DFT results

- cubic TiSe (titanium selenide) in Pm-3m, #221: PET-OMAD-S (machine-learned potential) average volume per atom 16 A^3/atom; vs experiment: TiSe (P63/mmc): volume = 17.06 Å³/atom (diffraction)
- trigonal HgSe (mercury selenide) in P3221, #154: PET-OMAD-S (machine-learned potential) (remark: without LO-TO splitting) maximum zone-center phonon frequency (no LO-TO splitting) 214 1/cm; vs experiment: HgSe (F-43m): highest zone-centre phonon = 133 cm⁻¹ (90 K, Raman scattering)
- Hf3Se4Te2 in P-3m1: DFT (PBEsol) average DOS within approximately ±0.2 eV of the Fermi level 0.216 states/eV per atom
- rhombohedral PbFe2ZrO6 (lead iron zirconium oxide) in R3, #146, uniaxial strain ∥ [0001]: +2%: r2SCAN meta-GGA theoretical lowest direct band-gap energy E_dir 1.550 eV
- tetragonal TlGaTe2 (thallium gallium telluride) in I4/mcm, #140: HSE06@PBE theoretical band gap 0.9 eV; vs experiment: band gap = 0.84 eV (thermal gap from electrical transport)
- AgO2 in Fd-3m: DFT (PBE) average volume per atom 16 A^3/atom
- hexagonal FeSb (iron antimonide) in P63/mmc, #194, magnetic ordering: ferromagnetic: DFT (PBE) unit cell dimension a 4.016 Å, length of lattice vector c 5.009 Å, ρ_calc 8.431 g/cm³, average nearest-neighbour interatomic distance 2.570 Å; vs experiment: FeSb (hexagonal, P63/mmc): a = 4.06 Å (X-ray diffraction), density = 8.05 g/cm³ (X-ray diffraction)
- L10 NiFe in P4/mmm: DFT (PBE) average volume per atom 11 A^3/atom; vs experiment: volume = 11.49 Å³/atom (diffraction)
- trigonal LaBiGa2O6 (lanthanum bismuth gallium oxide) in P-3m1, #164: MACE-MPA-0 (machine-learned potential) C44 88.72 GPa
- monoclinic TaWMoP3 (tantalum tungsten molybdenum phosphide) in Cm, #8: vdW-DF-cx average DOS within approximately ±0.2 eV of the Fermi level 0.496 states/eV per atom
- rhombohedral Ni5BiO8 (nickel bismuth oxide) in R-3m, #166: PBE+U theoretical lowest unoccupied minus highest occupied band energy on the Brillouin-zone sampling grid (can exceed the band gap, 0 if smaller than 0.1 eV) 0.00 eV
- monoclinic Ta2NbWO8 (tantalum niobium tungsten oxide) in C2/m, #12: DFT (PBE) enthalpy of formation -2.3 eV/atom
- Cu4OS in P-43m, -2% uniaxial strain along [111]: DFT (PBEsol) (remark: doubtful) average ε∞ 9.962, long-wavelength refractive index n∞ averaged over polarisation directions 3.156
- cubic Cu in Im-3m, #229: revPBE average DOS within approximately ±0.2 eV of the Fermi level 0.299 states/eV per atom, ⟨vF⟩ 11.17 10⁵ m/s
- cubic BiAgCs2Br6, -2.25% [111] uniaxial strain, lateral dimensions fixed: DFT (PBEsol) hole eff. mass (directional harmonic avg.) 0.332 mₑ, strain energy Es 2.213 meV atom⁻¹, uniaxial stress (tension positive) -0.869 GPa
- orthorhombic W6Mo intermetallic in Fmmm, #69: DFT (PBEsol) average volume per atom 16 A^3/atom
- trigonal Mo3NbS4Se4 in P3m1, #156, (0001) in-plane biaxial strain of +3%: GFN1-xTB (tight binding) (remark: doubtful: it relaxed to a cell whose proportions differ from the given one's by over 8%) average DOS within approximately ±0.4 eV of the Fermi level 0.307 states/eV per atom, strain energy Es 15.61 meV atom⁻¹, average in-plane stress (tensile positive) 4.246 GPa
- trigonal MoWAl2N4 (molybdenum tungsten aluminum nitride) in P3m1, #156, uniaxial strain ∥ [0001]: +0.75%: DFT (PBEsol) average transverse strain -0.232 %
- orthorhombic Fe2Co3Au3 intermetallic in Pmmm, #47: DFT (PBE) average DOS within approximately ±0.2 eV of the Fermi level 0.844 states/eV per atom, near-EF spin polarization -66.01 %, largest local magnetic moment (spin contribution) 3.024 μB
- tetragonal Pd2BaPGe in P4mm, #99: DFT (PBEsol) (remark: without LO-TO splitting) maximum zone-center phonon frequency (no LO-TO splitting) 261 1/cm
- monoclinic Fe2Li2TeO6 in C2/m, #12: r2SCAN meta-GGA net magnetization 0.0 μB per atom
- orthorhombic LaTaSe4 (lanthanum tantalum selenide) in Cmc21, #36, under 1 GPa: r2SCAN meta-GGA unit cell dimension a 5.036 Å, b-axis length 17.58 Å, length of lattice vector c 7.070 Å, ρ_calc 6.746 g/cm³, average nearest-neighbour interatomic distance 2.587 Å, shortest Ta nearest-neighbour distance 2.402 Å
- orthorhombic Pt2SnSi (platinum tin silicide) in Pmn21, #31, (001) in-plane biaxial strain of -1%: r2SCAN meta-GGA unit cell dimension a 3.565 Å, b-axis length 6.226 Å, length of lattice vector c 6.172 Å, ρ_calc 13.02 g/cm³, average nearest-neighbour interatomic distance 2.540 Å, shortest Pt nearest-neighbour distance 2.453 Å
- cubic PtSnS (platinum tin sulfide) in P213, #198: CHGNet 0.3.0 (machine-learned potential) average volume per atom 20 A^3/atom
- Fe2CoPd in P4/mmm, -1.5% biaxial strain in the (001) plane: DFT (PBE) unit cell dimension a 2.706 Å, length of lattice vector c 6.874 Å, ρ_calc 9.140 g/cm³, average nearest-neighbour interatomic distance 2.516 Å, shortest Co nearest-neighbour distance 2.456 Å, distance from Co to its farthest first-shell neighbor 2.706 Å
- Cd2ZnS2Se in Imm2, -3.6% uniaxial strain along [010], other dimensions held: Stillinger-Weber (force field) strain energy Es 11.32 meV atom⁻¹, uniaxial stress (tension positive) -4.224 GPa
- tetragonal Pb3SnRu2O9 (lead tin ruthenium oxide) in P4/mmm, #123, (110) in-plane biaxial strain of +1%: DFT (PBEsol) average volume per atom 13 A^3/atom
- LuBiGa2O6 in P-3m1: SevenNet-l3i5 (machine-learned potential) C44 90.05 GPa
- tetragonal La3Si2 (lanthanum silicide) in P4/mbm, #127: DFT-LDA average volume per atom 26 A^3/atom
- monoclinic Mo3WS4Se4 in Pm, #6, (001) in-plane biaxial strain of -2%: GFN1-xTB (tight binding) (remark: doubtful: it relaxed to a cell whose proportions differ from the given one's by over 8%) average volume per atom 18 A^3/atom
- NiAs-type CrSb: DFT (PBE) lowest optical phonon frequency at Γ (imaginary shown as negative) 131.1 1/cm
- LiZn in Pm-3m: DFT (PBE) K0 35 GPa